1. Cu3PSe4 (Pmn21), -3% biaxial strain in the (001) plane, other dimensions held: r²SCAN calculated band gap 0.56 eV; vs lab value: unstrained Cu3PSe4 (Pmn21): band gap = 1.35 eV (optical band gap)
2. titanium indium germanide (Ti2InGe) (No. 123): LDA density of states within about 0.2 eV of the Fermi level 0.529 states/eV per atom, mean Fermi velocity 3.828 10⁵ m/s
3. C8H6O2 (No. 14): HSE06+D3(BJ) calculated smallest direct gap 3.776 eV, Poisson's ratio (Hill average) 0.276
4. Sc4ZrN5 (I4/m): WC density of states within about 0.2 eV of the Fermi level 0.145 states/eV per atom
5. Ba2CuBr6 (I4/mmm): SevenNet-0 (machine-learned potential) volume 30.3 Å³/atom
6. iridium mercury sulfide (IrHgS4) (No. 10): M11-L density of states within about 0.2 eV of the Fermi level 0.558 states/eV per atom
7. intermetallic FeCoPt5 (No. 160), under uniaxial strain of +0.5% in the [0001] direction: EAM (force field) volume 13.8 Å³/atom
8. zirconium tungsten ruthenium silicide (Zr2WRu3Si3) (No. 38), under biaxial strain of -3% in the (001) plane: r²SCAN density of states within about 0.2 eV of the Fermi level 0.496 states/eV per atom, energy relative to the unstrained cell 35.22 meV/atom, mean in-plane stress, positive in tension -13.00 GPa
9. intermetallic MoPt7 (No. 187): r²SCAN density 19.82 g/cm³, mean distance to the nearest neighbour 2.745 Å, lattice constant a 5.531 Å, lattice constant c 4.621 Å, mean distance from the Pt site to its 12 nearest neighbours 2.788 Å
10. yttrium oxide (Y5O7) (No. 12), under uniaxial strain of +3% in the [010] direction: GGA-PBEsol density of states within about 0.4 eV of the Fermi level 0.156 states/eV per atom, energy relative to the unstrained cell 8.940 meV/atom, uniaxial stress, positive in tension 7.095 GPa
11. BeTl2GeTe4 (No. 121), I-42m chemical order, 33% hetero-pairs: GGA-PBEsol formation energy -0.16 eV/atom
12. Bi2Ge2O7 (No. 227): HSE volume 11.8 Å³/atom
13. Cd7BeS6Se2 (No. 156), under biaxial strain of -2% in the (11-20) plane: HSE calculated band gap 1.74 eV
14. cesium thallium ruthenium bromide (CsTlRuBr6) (No. 129): N12 density of states within about 0.4 eV of the Fermi level 0.487 states/eV per atom, spin polarisation near the Fermi level -76.65 %, largest spin moment on one atom 1.341 μB
15. C4H12Si (No. 62), under 8 GPa pressure: r2SCAN+D3(BJ) volume 6.5 Å³/atom
16. intermetallic PdCu8 (No. 139), under uniaxial strain of -1.2% in the [001] direction: r²SCAN energy relative to the unstrained cell 0.280 meV/atom, uniaxial stress, positive in tension -0.657 GPa